Task: estimate the DFT (r2SCAN) result for β-cerium disulfide.
Answer: log-log slope of magnetic moment versus volume 0.14 and inverse volume compressibility 69.5 GPa

Q: What does DFT (r2SCAN) give for tetragonal Ba$_5$ZnGa$_2$ (I4/mcm)?
A: The log-log slope of magnetic moment versus volume is 0.33 and the inverse volume compressibility is 17.9 GPa.

Q: What does DFT (r2SCAN) give for tetragonal HfFePt$_2$ (P4/mmm)?
A: The log-log slope of magnetic moment versus volume is 0.93 and the inverse volume compressibility is 204 GPa.

Q: What does DFT (r2SCAN) give for Zr2Fe2Al (Cmmm)?
A: The log-log slope of magnetic moment versus volume is 1.26 and the inverse volume compressibility is 117 GPa.

Q: What does DFT (r2SCAN) give for orthorhombic FeAl (iron monoaluminide) (Imma)?
A: The log-log slope of magnetic moment versus volume is 0.86 and the inverse volume compressibility is 138 GPa.
Experimentally, FeAl (Pm-3m) has a bulk modulus of 152 GPa.

Task: estimate the DFT (r2SCAN) result for orthorhombic Sr$_3$La$_3$Si$_4$ (Amm2).
Answer: log-log slope of magnetic moment versus volume 1.10 and inverse volume compressibility 47.4 GPa

Q: What does DFT (r2SCAN) give for antiperovskite Mn3AgN (Pm-3m)?
A: The log-log slope of magnetic moment versus volume is 0.57 and the inverse volume compressibility is 131 GPa.

Q: What does DFT (r2SCAN) give for trigonal Ca$_3$Mn$_2$Cu$_2$Sb$_4$ (P$\bar{3}$m1)?
A: The log-log slope of magnetic moment versus volume is 0.19 and the inverse volume compressibility is 51.4 GPa.

Q: What does r2SCAN+U give for tetragonal BaLaTi$_2$O$_5$ (P4/mmm)?
A: The log-log slope of magnetic moment versus volume is 2.32 and the inverse volume compressibility is 150 GPa.

Task: estimate the DFT (r2SCAN) result for Y12Co6Bi (Im-3).
Answer: log-log slope of magnetic moment versus volume 2.87 and inverse volume compressibility 54.4 GPa

Task: estimate the DFT (r2SCAN) result for cubic Mg$_6$VH$_{16}$ (Fm$\bar{3}$m).
Answer: log-log slope of magnetic moment versus volume 0.57 and inverse volume compressibility 58.2 GPa

Task: estimate the DFT (r2SCAN) result for Zr2PdGa3 (P63/mmc).
Answer: log-log slope of magnetic moment versus volume 1.09 and inverse volume compressibility 135 GPa

Task: estimate the DFT (r2SCAN) result for monoclinic Sr$_2$YPdO$_6$ (P2$_1$/c).
Answer: log-log slope of magnetic moment versus volume 0.12 and inverse volume compressibility 143 GPa

Q: What does DFT (r2SCAN) give for orthorhombic Y$_4$PtS$_2$ (Cmcm)?
A: The log-log slope of magnetic moment versus volume is 1.80 and the inverse volume compressibility is 81.9 GPa.

Q: What does DFT (r2SCAN) give for orthorhombic NiPt$_6$Al$_2$ (Fmmm)?
A: The log-log slope of magnetic moment versus volume is 3.21 and the inverse volume compressibility is 232 GPa.

Task: estimate the DFT (r2SCAN) result for tetragonal La$_{12}$ZnSn$_3$ (P4/mmm).
Answer: log-log slope of magnetic moment versus volume 11.6 and inverse volume compressibility 40.4 GPa